Computed values

orthorhombic GeSe / DD-r2SCANH / calculated band gap 1.42 eV; vs lab value: band gap = 1.0 eV (single crystal, optical absorption)
Sc2Sb [P4/nmm] / hybrid DFT (HSE06) / calculated band gap 0.00 eV
KIrSe2 [P-3m1] / r2SCAN+D3(BJ)-ATM / calculated band gap 1.31 eV
cubic Ba2CaSeO6 [Fm-3m, cubic] / GW (G₀W₀@r2SCAN) / calculated band gap 5.07 eV
rhombohedral ordered Si0.5Ge0.5 [R-3m, rhombohedral], -0.75% (0001) biaxial strain / B1WC / calculated band gap 1.03 eV; vs lab value: Si0.5Ge0.5 (alloy, amorphous): optical gap = 1.43 eV (film, hydrogenated a-Si,Ge:H, about 50 at.% Ge, magnetron sputtered, Tauc plot)
CdGeP2 chalcopyrite, uniaxial strain ∥ [001]: -1.5% / DD-RSH-CAM / calculated band gap 1.65 eV; vs lab value: unstrained CdGeP2 (I-42d): band gap = 1.72 eV
Co3InN [Pm-3m] / hybrid DFT (HSE06) / calculated band gap 0.00 eV
In2Ga2AlAs5 [I-4m2], -0.8% biaxial strain in the (001) plane / r2SCANh+SOC / calculated band gap 1.18 eV
trigonal HfNbSe3Te [P3m1, trigonal] / HSE12 / calculated band gap 0.00 eV
MgHg2ZnTe4 [R3m] / PBE0 / calculated band gap 1.35 eV
AlPO4 [F-43m], on the lattice of AlVO4 / B1WC / calculated band gap 5.99 eV; vs lab value: unstrained AlPO4 (phase not stated): optical gap = 8.1 eV
In2Al3As3Bi2 [Imm2] / hybrid DFT (HSE06) / calculated band gap 0.22 eV
gamma-CuTi-type TiAg, uniaxial strain ∥ [110]: +0.8% / DFT (r2SCAN) / calculated band gap 0.00 eV
tetragonal In5AlSb6 [P-4m2, tetragonal] / hybrid DFT (HSE06) / calculated band gap 0.59 eV
hexagonal VB2 / HISS+SOC / calculated band gap 0.00 eV; vs lab value: band gap = 0 eV (a metal, no gap)
trigonal Ti2SnS3Se3 [P3m1, trigonal] / HSE06+D3(BJ) (remark: doubtful) / calculated band gap 0.21 eV
orthorhombic CaO3 [Aea2, orthorhombic], +0.5% (001) biaxial strain / PBE0 / calculated band gap 5.37 eV
HgHf2Ti [P4/mmm] / DFT (PBEsol) / calculated band gap 0.00 eV
cubic LiCa4P3N6 [Im-3m, cubic], lattice fixed to that of LiCa4B3N6 / hybrid DFT (HSE06) / calculated band gap 0.00 eV
monoclinic ordered In0.75Al0.25N [Cm, monoclinic] / SCAN0 / calculated band gap 1.88 eV
cubic Ra2YMoO6 [Fm-3m, cubic], +0.75% (001) biaxial strain / r2SCAN+rVV10 / calculated band gap 0.00 eV
wolframite-type MgMoO4 [P2/c, monoclinic] / hybrid DFT (HSE06) / calculated band gap 3.95 eV; vs lab value: MgMoO4 (C2/m): band gap = 4.97 eV (single crystal, optical absorption edge)
rhombohedral ordered Ge0.75Sn0.25 [R-3m, rhombohedral] / hybrid DFT (HSE06) / calculated band gap 0.00 eV
orthorhombic Pb3CdTeS3 [Pmmm, orthorhombic] / DFT (PBEsol) / calculated band gap 0.00 eV